Calculated properties

CaHgAsI [Pmm2] / PBE+SOC / computed energy band gap: 1.2 eV
ReSeTe, two-dimensional crystal / DFT (PBEsol) (remark: doubtful) / work function: 3.5 eV
Te₂V₂O₉ [Fdd2] / DFT (PBEsol) / a-axis lattice constant: 6.754 Å / unit-cell edge length b: 28.00 Å / cell parameter along the c axis: 7.052 Å / mass per unit volume: 4.991 g cm⁻³ / ⟨d_NN⟩: 1.786 Å [experiment: a = 6.794, b = 28.01, c = 7.218 Å (diffraction, on the paper's own axes)]
RhNi₅Al₆ [P4/mmm] / DFT (PBEsol) / mean density of states in a window of roughly ±0.4 eV centred on E_F: 0.406 states/eV per atom
AlGaN₂ [P4/mmm], -0.5% uniaxial strain along [110] / PBE+D3(BJ) / E_strained − E_unstrained: 0.210 meV atom⁻¹ / applied uniaxial stress (σ > 0 for tension): -1.528 GPa
GeSi7 [C2/m], -0.75% biaxial strain in the (010) plane / r2SCAN meta-GGA / a-axis lattice constant: 25.13 Å / unit-cell edge length b: 3.880 Å / cell parameter along the c axis: 6.645 Å / mass per unit volume: 2.771 g cm⁻³ / ⟨d_NN⟩: 2.345 Å / shortest Ge–neighbor distance in the first coordination shell: 2.380 Å
zinc metastannate [C2/m], +1% uniaxial strain along [010] / DFT (PBEsol) (remark: doubtful) / hole effective mass (harmonic mean over directions): 2.829 mₑ
CrSb2 [Fdd2], -3% biaxial strain in the (010) plane / DFT-LDA / total magnetic moment per atom: 0.0 μ_B/atom [experiment: unstrained CrSb2 (I4/mcm): saturation moment per atom = 0.4 μB (saturation moment)]
CdZn2S3 [P3m1], -2.4% uniaxial strain along [1-100] / TPSS / computed minimum direct band gap: 1.485 eV
CdZnSe₂ [P3m1], at 2 GPa / r2SCAN meta-GGA / lowest ω_opt(Γ) (< 0 if imaginary): 38.57 cm-1
GaAlNAs [P3m1] / DFT (PBEsol) / mean density of states in a window of roughly ±0.4 eV centred on E_F: 0.109 states/eV per atom
TaSiC₂ [P6₃mc], at 3 GPa / DFT (PBE) / DOS(E_F): 0.365 states/eV per atom
BiVS₄ [P2/m], +0.75% uniaxial strain along [010] / PBE+D3(BJ) / V/N: 20 Å³/atom
zinc silicon nitride [R3m], -0.8% biaxial strain in the (0001) plane / PET-MAD-S 1.6 (machine-learned potential) / lowest ω_opt(Γ) (< 0 if imaginary): 180.1 cm-1
NbWMo₂S₈ [P6̄m2] / GFN1-xTB (tight binding) / mean density of states in a window of roughly ±0.4 eV centred on E_F: 0.249 states/eV per atom
ZnAl₂CSi [P3m1], at 3 GPa / DFT (PBE) / computed energy band gap: 0.0 eV